DFT results

r2SCAN+D3(BJ) run on Hf3Zr2VN6 (space group P3m1, No. 156), (0001) biaxial strain, ε = +2% finished: volume = 12 Å³ per atom
SevenNet-0 (machine-learned potential) run on CaCuCl6 (space group R-3, No. 148) finished: volume = 25 Å³ per atom
GGA-PBEsol run on WFe2Ni (space group P4/mmm), +0.8% biaxial strain in the (001) plane finished: strain normal to the (001) plane = -1.038 %
MACE-MPA-0 (machine-learned potential) run on Ag4Pb (space group R-3m, No. 166) finished: volume = 21 Å³ per atom
HSE run on In6S7 (space group P21/m, No. 11), uniaxial strain ε = +0.8% along [010] finished: calculated band gap = 0.8 eV; vs experiment: unstrained In6S7 (P21/m): band gap = 0.75 eV (intrinsic dark conductivity)
r²SCAN run on YTa7O19 (space group P-6c2, No. 188), (0001) biaxial strain, ε = +1% finished: lattice constant a = 6.273 Å, lattice constant c = 19.80 Å, density = 8.168 g/cm³, mean distance to the nearest neighbour = 1.986 Å, shortest distance from Y to its first shell of neighbours = 2.402 Å, longest distance from Y to its first shell of neighbours = 2.613 Å
DFT-LDA run on SnGe2SeTe2 (space group Cm, No. 8), uniaxial strain ε = +1.5% along [010] finished: calculated band gap = 0.2 eV
optB88-vdW run on Y3C (space group R-3m, No. 166), pressure: 1 GPa finished: density of states within about 0.2 eV of the Fermi level = 1.085 states/eV per atom, mean Fermi velocity = 1.912 10⁵ m/s
HSE run on UCuSb (space group P63/mmc, No. 194) (remark: doubtful: this method may have relaxed the cell to another structure than the given one) finished: density of states within about 0.2 eV of the Fermi level = 0.458 states/eV per atom
r²SCAN run on AgSn2Sb (space group P4/mmm, No. 123) finished: formation energy = 0.2 eV per atom
r²SCAN run on AgLi2AsTe4 (space group I-42m, No. 121) finished: electron effective mass = 0.24 electron masses
PBEsol+DMFT run on CoPt3 (space group Pm-3m, No. 221), uniaxial strain ε = -0.5% along [001] finished: largest lasting moment of a d shell in the paramagnet = 1.670 μB, largest instantaneous moment of a d shell = 1.943 μB, mass enhancement of the quasiparticles = 3.325
r²SCAN run on RuCo3Ni (space group Imm2, No. 44) finished: magnetic moment = 0.0 μB per atom
rVV10 run on CH7Ga3O (space group P-1, No. 2) (remark: doubtful) finished: electron effective mass = 1.27 electron masses
DFT-LDA run on Nb3TiN3 (space group Immm, No. 71) finished: formation energy = -1.5 eV per atom
MGGAC run on Cs2Ca2PAs (space group P4mm) finished: hole mass (harmonic mean over directions) = 1.348 m_e, median energy of the optical transitions = 4.899 eV